With r2SCAN+rVV10, we obtain for monoclinic Cd2P3I in C2/c a ΔEf of -0.3 eV/atom.
Calculations on cubic intermetallic Gd4Pt3Tl4 in P-43m with r²SCAN yield a ΔEf of -0.7 eV/atom.
With r2SCAN+U, we obtain for rhombohedral strontium nickel oxide (Sr7Ni2O12) in R32 a ΔEf of -2.3 eV/atom.
Calculations on monoclinic calcium yttrium copper sulfide (Ca2YCuS4) in C2/m with r²SCAN yield a ΔEf of -2.0 eV/atom.
Calculations on tetragonal barium cobalt fluoride (BaCoF4) in I41/a with PBE+U yield a ΔEf of -3.3 eV/atom.
With r²SCAN, we obtain for orthorhombic intermetallic Th2MnAl4 in Cmcm a ΔEf of -0.4 eV/atom.
With r²SCAN, we obtain for orthorhombic silver antimonide (Ag3Sb) in Cmcm a ΔEf of 0.1 eV/atom. Experiment gives Ag3Sb (Pmm2) a formation enthalpy of 0.841 kJ/mol (298.15 K, solid-state galvanic cell).
With r²SCAN, we obtain for tetragonal Na4MnOF4 in P4/nmm a ΔEf of -2.7 eV/atom.
With r2SCAN+rVV10, we obtain for rhombohedral GdBrF in R3m a ΔEf of -2.7 eV/atom.
With PBE+U, we obtain for cubic potassium nickel fluoride (KNi2F6) in Fm-3m a ΔEf of -2.3 eV/atom.
Calculations on LiCaH3 in R-3c with r2SCAN+rVV10 yield a ΔEf of -0.6 eV/atom.
Calculations on triclinic Li5P3O4N4 in P1 with r²SCAN yield a ΔEf of -1.8 eV/atom.
With r²SCAN, we obtain for orthorhombic hafnium nickel silicide (Hf3Ni2Si3) in Cmcm a ΔEf of -0.9 eV/atom.
With r²SCAN, we obtain for cubic lithium hafnium hydride (LiHf3H8) in Pm-3m a ΔEf of -0.5 eV/atom.
Calculations on monoclinic Mg4N2S in P2/m with r²SCAN yield a ΔEf of -1.0 eV/atom.
With GGA-PBE, we obtain for monoclinic zirconium bromide (ZrBr) in C2/m a ΔEf of -0.8 eV/atom.
Calculations on tetragonal ytterbium tin oxide (Yb4Sn2O) in I4/mmm with r²SCAN yield a ΔEf of -1.5 eV/atom.
Calculations on orthorhombic chromium fluoride (CrF2) in Pna21 with r2SCAN+U+rVV10 yield a ΔEf of -2.7 eV/atom. Experiment gives CrF2 (P21/c) a formation enthalpy of -762 kJ/mol, or -2.63 eV/atom (298 K).
With r2SCAN+rVV10, we obtain for trigonal LuAsOBr in P-3m1 a ΔEf of -2.4 eV/atom.
With r2SCAN+U+rVV10, we obtain for Cs2LiMn3Cl12 in C2/m a ΔEf of -1.5 eV/atom.
Calculations on Zr2Pd3CuIn2 in R3m with r²SCAN yield a ΔEf of -0.6 eV/atom.
With r2SCAN+rVV10, we obtain for monoclinic Th2C2Br in C2/m a ΔEf of -0.9 eV/atom.
With r²SCAN, we obtain for cubic intermetallic HfNi4Cu in F-43m a ΔEf of -0.3 eV/atom.
With r2SCAN+D4, we obtain for Ag5BiSe4 in P2/m a ΔEf of -0.2 eV/atom.